{"compound": "MgFe₂O₄", "space_group": "#141", "method": "LAK", "largest on-site spin moment [μ_B]": 4.145, "experiment": "MgFe2O4 (spinel, Fd-3m): ordered moment = 2.48 μB (for Fe, Fe3+ on octahedral B site, 14 mol% Mg on A sites, neutron diffraction)"}
{"compound": "MnPBr", "space_group": "#29", "system": "(100) face, film 8.8 angstroms in thickness", "method": "LDA", "remark": "not the ground state", "largest on-site spin moment [μ_B]": 3.985}
{"compound": "Sr2NiWO6", "space_group": "I4/m", "method": "PBEsol", "largest on-site spin moment [μ_B]": 1.573, "experiment": "ordered moment = 1.9 μB (tetragonal B-site ordered double perovskite, for Ni, 1.5 K, neutron powder diffraction)"}
{"compound": "Ca3MnO4", "space_group": "C2/m", "system": "(010) surface, 5.0 Å film", "method": "PBEsol", "remark": "doubtful", "largest on-site spin moment [μ_B]": 3.425}